crystal; symmetry; case; method; remark; calculated electronic band gap [eV]; measured
CuAsBr4; C2/m, #12; under 1.5 GPa pressure; PBE+D3; -; 0.0; -
cuprous oxide; Pn-3m, #224; (111) plane strained biaxially by +3%, remaining dimensions unchanged; PBE0; -; 2.6; unstrained Cu2O (Pn-3m): band gap 2.17 eV (0 K, direct)
PbMg2SeTe2; Imm2; -; mBJ; -; 2.0; -
manganese telluride; P6_3/mmc, #194; biaxially strained by -0.5% in the (0001) plane; DFT (r2SCAN); doubtful: so small a gap may close between the k-points; 0.1; MnTe (P63/mmc): band gap 1.3 eV (roughly, an indirect gap, at liquid-helium temperature, on a bulk sample)
Pb2SnTiO6; Fm-3m, #225; biaxially strained by -1.5% in the (001) plane; PBEsol+U; -; 2.5; -
cubic BaCl2; Fm-3m; -; HSE06@PBE; -; 6.9; -
sulfur; P3_121, #152; biaxially strained by +1.5% in the (0001) plane; HSE06@PBE; -; 2.9; unstrained S (Fddd): band gap 2.65 eV (direct)
NiCdCuAl; F-43m, #216; -; DFT (r2SCAN); -; 0.0; -
TaNb3As2P2; Cm; -0.8% uniaxial strain along [100]; DFT-PBE; -; 0.0; -
HfZr2SnS8; C2/m, #12; keeping the HfTi2SnS8 lattice; hybrid DFT (HSE06); -; 0.2; -
iron arsenic sulfide; P2_1/c, #14; -; DFT (r2SCAN); doubtful; 0.8; band gap 0.78 eV
TeMoO6; P4/mmm, #123; under 6 GPa pressure; MS2; -; 0.0; -
GdLaRu4Si4; Cmmm, #65; -; revPBE; -; 0.0; -
MnVN2; R-3m, #166; -; DFT-PBE; -; 0.0; -
CuCoSe2; P3m1, #156; -; DFT-PBE; not the ground state; 0.0; -
cubic perovskite lanthanum indate; -; -; optB88-vdW; -; 2.2; -